Simulation summary

Cs3Na3H4F2 (space group Amm2) was studied in SevenNet-l3i5 (machine-learned potential), where its volume per atom equals 23.2 Å^3/atom. LiAgB2S4 (space group I-4) was studied in revTPSS, where its volume per atom equals 15.4 Å^3/atom. Within DFT-r2SCAN, Mo2CuRuNi2Ga2 (space group C222) is found to have a volume per atom of 13.2 Å^3/atom. I3BrCl4 (space group Pm) was studied in rVV10, where its volume per atom equals 35.5 Å^3/atom. Within DFT-r2SCAN, NbCu2Pt (space group P4/mmm) is found to have a volume per atom of 14.4 Å^3/atom. Within DFT-PBEsol, Eu2Co4AsP3 (space group Amm2) is found to have a volume per atom of 14.5 Å^3/atom. Within DFT-r2SCAN, VP4 (space group C2/c) is found to have a volume per atom of 15.7 Å^3/atom. Within DFT-HSE06, PdPtH6 (space group R-3) (-0.8% biaxial strain parallel to (10-10)) is found to have a volume per atom of 8.6 Å^3/atom. Cd3Mg2SeTe4 (space group R3m) was studied in PET-OMat-S (machine-learned potential), where its volume per atom equals 34.3 Å^3/atom. Within DFT (LDA), WPt2In (space group P4/mmm) is found to have a volume per atom of 15.9 Å^3/atom. CsCo2P2 (space group I4/mmm) was studied in PET-OMat-S (machine-learned potential), where its volume per atom equals 20.2 Å^3/atom. cubic BaFeO3 (space group Pm-3m) (under 6 GPa pressure) was studied in PET-OMat-S (machine-learned potential), where its volume per atom equals 12.5 Å^3/atom. When BaFeO3 (R3m) at ambient pressure is measured, the volume is 13.08 Å³/atom (293 K, diffraction).